{"compound": "TiTaAlC", "space_group": "P-3m1", "method": "LDA", "density of electronic states g(E) within roughly 0.2 eV on either side of the Fermi level [states/eV per atom]": 0.274}
{"compound": "SnHgSTe", "space_group": "Pmn21", "method": "rev-vdW-DF2", "density of electronic states g(E) within roughly 0.2 eV on either side of the Fermi level [states/eV per atom]": 0.107}
{"compound": "Ba2Hf2P3Br3", "space_group": "P-6m2, hexagonal", "system": "lattice fixed to that of Ba2Hf2P3Cl3", "method": "LDA", "density of electronic states g(E) within roughly 0.2 eV on either side of the Fermi level [states/eV per atom]": 0.276}
{"compound": "PbGa2H2", "space_group": "P-3m1, trigonal", "method": "PBE", "density of electronic states g(E) within roughly 0.2 eV on either side of the Fermi level [states/eV per atom]": 0.162}
{"compound": "NbSi3C2Ge2", "space_group": "P3m1, trigonal", "method": "PBE", "density of electronic states g(E) within roughly 0.2 eV on either side of the Fermi level [states/eV per atom]": 0.373}
{"compound": "In2Ga2P3Bi", "space_group": "Cm", "method": "r²SCAN", "remark": "doubtful", "density of electronic states g(E) within roughly 0.2 eV on either side of the Fermi level [states/eV per atom]": 0.047}
{"compound": "WAl", "space_group": "Cmmm, orthorhombic", "method": "PBEsol", "density of electronic states g(E) within roughly 0.2 eV on either side of the Fermi level [states/eV per atom]": 0.489, "average Fermi velocity [10⁵ m/s]": 6.806}
{"compound": "AuNi2Sn", "space_group": "P-6m2", "method": "r²SCAN", "density of electronic states g(E) within roughly 0.2 eV on either side of the Fermi level [states/eV per atom]": 0.485, "average Fermi velocity [10⁵ m/s]": 4.994}
{"compound": "NiCuAl2", "space_group": "P4/mmm, tetragonal", "method": "LDA", "density of electronic states g(E) within roughly 0.2 eV on either side of the Fermi level [states/eV per atom]": 0.216, "average Fermi velocity [10⁵ m/s]": 10.02}
{"compound": "RuMoN2", "space_group": "R-3m, rhombohedral", "system": "at 6 GPa", "method": "PBE+SOC", "density of electronic states g(E) within roughly 0.2 eV on either side of the Fermi level [states/eV per atom]": 0.700, "average Fermi velocity [10⁵ m/s]": 4.476}
{"compound": "YRu2P2", "space_group": "I4/mmm, tetragonal", "system": "+1% axial strain in the [001] direction", "method": "r²SCAN", "density of electronic states g(E) within roughly 0.2 eV on either side of the Fermi level [states/eV per atom]": 0.344, "energy difference ΔE with respect to the unstrained lattice [meV/atom]": 0.905, "σ_uniaxial (tensile > 0) [GPa]": 1.889}
{"compound": "NbW2CN2", "space_group": "Cm, monoclinic", "method": "PBE", "density of electronic states g(E) within roughly 0.2 eV on either side of the Fermi level [states/eV per atom]": 0.306}
{"compound": "InCuH2O2", "space_group": "P-4m2", "method": "r²SCAN+rVV10", "remark": "doubtful", "density of electronic states g(E) within roughly 0.2 eV on either side of the Fermi level [states/eV per atom]": 0.083}
{"compound": "Sr2CuO3", "space_group": "Immm, orthorhombic", "system": "biaxially strained by +1.5% in the (001) plane", "method": "AM05", "density of electronic states g(E) within roughly 0.2 eV on either side of the Fermi level [states/eV per atom]": 0.113}
{"compound": "TaNbC2", "space_group": "P4/mmm", "system": "+2% biaxial strain in the (110) plane", "method": "r²SCAN", "density of electronic states g(E) within roughly 0.2 eV on either side of the Fermi level [states/eV per atom]": 0.330, "average Fermi velocity [10⁵ m/s]": 8.799}
{"compound": "TaWS4", "space_group": "Cm, monoclinic", "method": "PBE+D3(BJ)", "density of electronic states g(E) within roughly 0.2 eV on either side of the Fermi level [states/eV per atom]": 0.412}
{"compound": "BiVN2F2", "space_group": "Cmmm, orthorhombic", "system": "[001]–[100] shear strain: +6.75%", "method": "LDA", "density of electronic states g(E) within roughly 0.2 eV on either side of the Fermi level [states/eV per atom]": 0.446, "spin polarization ratio near the Fermi energy [%]": 41.73, "max. atomic spin moment m_s [μ_B]": 0.953, "energy difference ΔE with respect to the unstrained lattice [meV/atom]": 14.89, "shear component of the stress tensor [GPa]": 5.342}
{"compound": "Ag2I3", "space_group": "R-3c, rhombohedral", "system": "at 3 GPa", "method": "LDA", "remark": "doubtful: it relaxed to a cell whose proportions differ from the given one's by over 8%", "density of electronic states g(E) within roughly 0.2 eV on either side of the Fermi level [states/eV per atom]": 0.881}
{"compound": "TaNb2N3", "space_group": "Cm", "system": "-1.6% biaxial strain in the (001) plane", "method": "PBE", "density of electronic states g(E) within roughly 0.2 eV on either side of the Fermi level [states/eV per atom]": 0.088}
{"compound": "ZrPtSi4", "space_group": "Amm2, orthorhombic", "method": "r²SCAN", "density of electronic states g(E) within roughly 0.2 eV on either side of the Fermi level [states/eV per atom]": 0.430}
{"compound": "ordered Sn0.2Ge0.8", "space_group": "I-4m2, tetragonal", "method": "SCAN", "density of electronic states g(E) within roughly 0.2 eV on either side of the Fermi level [states/eV per atom]": 0.051}
{"compound": "MgPtAgGa", "space_group": "F-43m, cubic", "system": "at 4 GPa", "method": "PBEsol", "density of electronic states g(E) within roughly 0.2 eV on either side of the Fermi level [states/eV per atom]": 0.303, "average Fermi velocity [10⁵ m/s]": 10.65}
{"compound": "TiSnSe4", "system": "sheet", "method": "PBEsol", "remark": "doubtful", "density of electronic states g(E) within roughly 0.2 eV on either side of the Fermi level [states/eV per atom]": 0.212}
{"compound": "PbGe", "space_group": "F-43m, cubic", "method": "PBE", "density of electronic states g(E) within roughly 0.2 eV on either side of the Fermi level [states/eV per atom]": 0.199, "average Fermi velocity [10⁵ m/s]": 7.962}
{"compound": "MgCu2-type ZrZn2", "system": "at 7.5 GPa", "method": "optB88-vdW", "density of electronic states g(E) within roughly 0.2 eV on either side of the Fermi level [states/eV per atom]": 1.226}
{"compound": "L10 PdFe", "space_group": "P4/mmm", "method": "r²SCAN", "density of electronic states g(E) within roughly 0.2 eV on either side of the Fermi level [states/eV per atom]": 0.573, "average Fermi velocity [10⁵ m/s]": 5.667, "spin polarization ratio near the Fermi energy [%]": -54.98, "max. atomic spin moment m_s [μ_B]": 3.144, "measured": "ordered moment 3.01 μB (for Fe, extrapolated from room temperature to 0 K, by neutron diffraction)"}
{"compound": "LiNb2O5", "space_group": "Cmmm, orthorhombic", "method": "PBE", "density of electronic states g(E) within roughly 0.2 eV on either side of the Fermi level [states/eV per atom]": 0.206}
{"compound": "MoSi2-type Ti2Pd", "method": "rev-vdW-DF2", "density of electronic states g(E) within roughly 0.2 eV on either side of the Fermi level [states/eV per atom]": 0.652, "average Fermi velocity [10⁵ m/s]": 4.017}
{"compound": "LiRhAl2", "space_group": "Fm-3m, cubic", "method": "SCAN", "density of electronic states g(E) within roughly 0.2 eV on either side of the Fermi level [states/eV per atom]": 0.346, "average Fermi velocity [10⁵ m/s]": 8.698}
{"compound": "HfNi2Si2", "space_group": "I4/mmm, tetragonal", "method": "MS2", "density of electronic states g(E) within roughly 0.2 eV on either side of the Fermi level [states/eV per atom]": 0.517}
{"compound": "LaYTi2O6", "space_group": "P4/mmm", "system": "on the lattice of LaYSc2O6", "method": "MS2", "density of electronic states g(E) within roughly 0.2 eV on either side of the Fermi level [states/eV per atom]": 0.471}
{"compound": "CuIn", "space_group": "R-3m, rhombohedral", "method": "r²SCAN+D3(BJ)", "density of electronic states g(E) within roughly 0.2 eV on either side of the Fermi level [states/eV per atom]": 0.356, "average Fermi velocity [10⁵ m/s]": 12.43}